DFT results

Crystal  Space group  Case  Method  Cell volume per atom [Å³/atom]  observed
CdI2-type vanadium diiodide  -  uniaxial strain ∥ [1-100]: +3%  HSE06+D3  34  -
indium aluminum antimonide (InAlSb2)  P3m1, #156  +4.5% (11-20) biaxial strain  PET-MAD-S 1.6 (machine-learned potential)  34  -
MnCo4Ga3  R-3m  -  PBEsol  11  -
AsGaO2S  P4mm  -  LDA  14  -
BrClSr  R-3m, #166  -  LDA  29  -
C7Si  R3m, #160  -  PBEsol  7  -
BaZnAl3 intermetallic  I4mm, #107  -  r2SCAN  23  -
Na2TeI6  P-31m  -  LDA  36  -
gallium aluminum nitride (Ga3AlN4)  P3m1, #156  -  GFN1-xTB (tight binding)  13  -
cesium rubidium indium chloride (CsRbIn2Cl6)  Cm, #8  -  PBEsol  36  -
HfAl2Mn3 intermetallic  P4/mmm, #123  -  rMS-RPBEl  15  -
AlGePS  P3m1, #156  -  r2SCAN+D3(BJ)  22  -
As3Nb3PSb2Ta3  C2, #5  -1.5% (001) biaxial strain  r2SCAN+SOC  18  -
fluorite-type PtAl2  Fm-3m  -  r2SCAN+rVV10  17  volume = 17.20 Å³/atom (diffraction)
Mn2CoZn intermetallic  P4mm, #99  +0.75% (100) biaxial strain  PET-OMat-S (machine-learned potential)  12  -
Ba3SiO  Imma  at 1.5 GPa  r2SCAN  30  -
O2Sc3Se2  C2/m, #12  -  SevenNet-l3i5 (machine-learned potential)  17  -
HfNbAsP  P63mc  -  PET-OMat-S (machine-learned potential)  18  -
ZrCuGa intermetallic  P-6m2, #187  -  SCAN  16  -
MgSc2Al intermetallic  Fm-3m, #225  -  OFR2  20  -
Rh2AgZn3  Cmmm  -  HSE06  14  -
Sr2CdCl6  P-31m  at 1.5 GPa  HSE06+D3  28  -
cesium hexafluoroantimonate  Fm-3m, #225  -  r2SCAN  29  CsSbF6 (R-3): volume = 18.62 Å³/atom (diffraction)
barium technetium hydride (Ba2TcH7)  Cm, #8  -  HSE06  14  -